Simulation summary

Ba<sub>2</sub>MoN<sub>2</sub> (Pnma, #62) by r²SCAN => volume 22.4 Å³ per atom
CaZn<sub>2</sub>CoTe<sub>4</sub> (Pmn2<sub>1</sub>, #31) by r²SCAN => volume 31.7 Å³ per atom
AlWO<sub>4</sub> (P2<sub>1</sub>/m, #11) by r2SCAN+U => volume 11.6 Å³ per atom [lab value: AlWO4 (C2/m): volume = 9.78 Å³/atom (diffraction)]
GaSn<sub>2</sub>Sb (P3m1, #156) by r2SCAN+rVV10 => volume 31.7 Å³ per atom
actinium oxide (Ac<sub>2</sub>O<sub>3</sub>) (P-3m1, #164) by r²SCAN => volume 18.3 Å³ per atom [lab value: volume = 18.16 Å³/atom (diffraction)]
ZrRu<sub>2</sub>O<sub>7</sub> (Pnna, #52) by r2SCAN+rVV10 => volume 11.2 Å³ per atom
ZrAs2Se5 (P-6m2) by r2SCAN+rVV10 => volume 24.0 Å³ per atom
In<sub>2</sub>AsN (P3, #143) by r2SCAN+rVV10 => volume 21.3 Å³ per atom
Ni<sub>3</sub>Ga<sub>2</sub>Ge (Imma, #74) by r²SCAN => volume 13.8 Å³ per atom
CuMgMnPtSe<sub>4</sub> (P-3m1, #164) by r2SCAN+rVV10 => volume 19.2 Å³ per atom
Hg3Ge4 (P-3m1) by r2SCAN+rVV10 => volume 24.6 Å³ per atom
Pa<sub>2</sub>AsS (P4/mmm, #123) by r²SCAN => volume 22.7 Å³ per atom
La<sub>2</sub>PdSiO<sub>6</sub> (C2/c, #15) by r²SCAN => volume 14.2 Å³ per atom
LaGa<sub>3</sub>N<sub>4</sub> (I-42m, #121), spin-paired calculation by r²SCAN => volume 13.4 Å³ per atom
Ti<sub>13</sub>Ga<sub>3</sub>B<sub>20</sub> (P-3m1, #164) by r²SCAN => volume 9.9 Å³ per atom
Re2Mn2C (P-3m1) by r²SCAN => volume 12.0 Å³ per atom
Sc<sub>5</sub>Si<sub>2</sub>Bi<sub>2</sub> (Cmce, #64) by r2SCAN+rVV10 => volume 22.1 Å³ per atom
YMoSe<sub>3</sub> (P4/mmm, #123) by r2SCAN+rVV10 => volume 22.3 Å³ per atom
P<sub>12</sub>O<sub>25</sub> (P2<sub>1</sub>/m, #11) by r2SCAN+rVV10 => volume 12.1 Å³ per atom
Ti<sub>2</sub>VGa (Cmcm, #63) by GGA-PBEsol => volume 14.8 Å³ per atom
Ni3Mo2N4 (R-3m) by r²SCAN => volume 12.4 Å³ per atom
Hf<sub>2</sub>MoO<sub>7</sub> (P-1, #2) by r2SCAN+rVV10 => volume 11.9 Å³ per atom
indium antimonide (InSb) by r2SCAN+rVV10 => volume 34.7 Å³ per atom [lab value: volume = 33.98 Å³/atom (diffraction)]
BeMn2F6 (Ccce) by r2SCAN+U => volume 10.5 Å³ per atom